Simulation summary

According to r²SCAN, Heusler AlCu$_2$Zr has a cell volume per atom of 15 Å^3/atom.

At the GGA-PBEsol level, TiWN (P3m1) shows a stiffness matrix element C13 of 190.2 GPa, a stiffness matrix element C33 of 470.2 GPa, a stiffness matrix element C44 of 128.3 GPa, a free-carrier plasma energy averaged over all directions of 5.439 eV, an in-plane Drude plasma frequency of 5.297 eV and a ħω_p,c of 5.713 eV.

At the PET-OMAD-S (machine-learned potential) level, hexagonal WC (P-6m2) shows a B$_0$ of 369 GPa. When WC (P-6m2) is measured, the bulk modulus is 443 GPa (α-WC).

According to r²SCAN, BiLi$_6$Sb (P4/mmm) (1/1 superlattice) has a m$_h$* (harmonic average over directions) of 0.265 m0.

According to HSE06@PBE, InAlP2 (P3m1) (-1.6% biaxial strain in the (0001) plane) has a theoretical smallest direct gap of 2.390 eV. As measured, In0.5Al0.5P (zincblende random alloy, F-43m) has a smallest direct gap of 2.6 eV (film, low-temperature optical absorption).

At the r²SCAN level, hexagonal Li$_3$P (P6$_3$/mmc) shows a m$_h$* (harmonic average over directions) of 0.664 m0.

At the HSEsol level, Cs2SnBr5Cl (I4mm) (remark: doubtful: it includes the strain energy of another functional's geometry) shows a ΔE$_{mix}$ vs. Fm$\bar{3}$m Cs$_2$SnCl$_6$ and Fm$\bar{3}$m Cs$_2$SnBr$_6$ of 2.222 meV atom⁻¹.

According to GGA-PBEsol, InScGaN$_3$ (I4mm) has a cell volume per atom of 11 Å^3/atom.

According to SCAN, MgGeS$_3$ (R$\bar{3}$) (remark: doubtful: it includes the strain energy of another functional's geometry) has an enthalpy of formation of -0.8 eV per atom.

According to PET-OMAD-S (machine-learned potential), TiZrVN$_3$ (I4mm) has a modulus of rigidity (Hill average) of 136.0 GPa, an E$_{Hill}$ of 346.1 GPa, a stiffness matrix element C11 of 464.9 GPa, a stiffness matrix element C12 of 217.1 GPa, a stiffness matrix element C13 of 109.9 GPa and a stiffness matrix element C33 of 484.6 GPa.

At the PET-OMat-S (machine-learned potential) level, HfZrC$_2$ (P4/mmm) shows a stiffness matrix element C44 of 148.6 GPa, an isotropic Poisson ratio (VRH) of 0.215, a polycrystalline longitudinal sound velocity of 6.822 km/s, a S-wave velocity of the polycrystalline material of 4.111 km/s and an elastic Debye temperature θ$_D$ of 578.7 K.

At the r²SCAN level, ZrVGe2 (P4/mmm) (remark: doubtful) shows a cell volume per atom of 19 Å^3/atom.

According to r²SCAN, NaGe$_3$ (Pm$\bar{3}$m) has a cell volume per atom of 19 Å^3/atom.

According to GGA-PBEsol, B1 NaCl (under 2 GPa) has a cell volume per atom of 21 Å^3/atom. In experiments on NaCl (Fm-3m) at ambient pressure, the volume is 22.43 Å³/atom (298 K, diffraction).

According to GGA-PBEsol, TaRuBa$_2$O$_6$ (Fm$\bar{3}$m) (remark: without LO-TO splitting) has a top zone-centre optical mode of 788 cm⁻¹.

According to PET-OMAD-S (machine-learned potential), CuGeP$_2$ (I$\bar{4}$2d) has an enthalpy of formation of -0.1 eV per atom.

According to SevenNet-l3i5 (machine-learned potential), PtIrW$_2$ (Pmm2) (remark: without LO-TO splitting) has a top zone-centre optical mode of 181 cm⁻¹.

At the EAM (force field) level, 4H-Au (P63/mmc) shows a B$_0$ of 166 GPa. As measured, Au (Fm-3m) has a bulk modulus of 173.2 GPa (300 K).

At the DFT-LDA level, Mg2TeSe (Cm) shows a conduction-band effective mass of 0.19 m0.

According to PET-OMAD-S (machine-learned potential), auricupride (Cu$_3$Au) has a polycrystalline longitudinal sound velocity of 4.138 km/s, a S-wave velocity of the polycrystalline material of 1.961 km/s and an elastic Debye temperature θ$_D$ of 281.0 K. In the lab, it shows a Debye temperature of 285 K (calorimetric, low-temperature limit).

According to HSE06@PBE, hexagonal La2O3 (P-3m1) (-1% uniaxial strain along [11-20]) has a theoretical band gap of 5.7 eV. In experiments on unstrained La2O3 (P-3m1), the band gap is 6.0 eV (indirect, approximate).

At the PET-OMAD-S (machine-learned potential) level, chalcopyrite LiGaTe2 (I-42d) shows a B$_0$ of 28 GPa.

According to PET-OMat-S (machine-learned potential), Nowotny–Juza ZnLiAs has an average lattice thermal conductivity at 300 K of 5.278 W m⁻¹ K⁻¹ and a κ$_l$,avg (300 K, no isotope scattering) of 5.406 W m⁻¹ K⁻¹.

According to GGA-PBEsol, LaAl$_2$ (Fd$\bar{3}$m) (in the Mg$_2$La lattice) has a theoretical band gap of 0.0 eV.